r2SCAN+D4 gives Ba4Ge3S9Cl2 in P63 a volume per atom of 28.1 Å^3/atom. As measured, Ba4Ge3S9Cl2 (P63) has a volume of 27.96 Å³/atom (293 K, diffraction).
G₀W₀@r2SCAN predicts that TlPbI3 in Cmcm (on the r2SCAN+rVV10 structure) has a calculated minimum direct energy gap of 3.36 eV. Experimentally, TlPbI3 (Cmcm) has a band gap of 2.3 eV.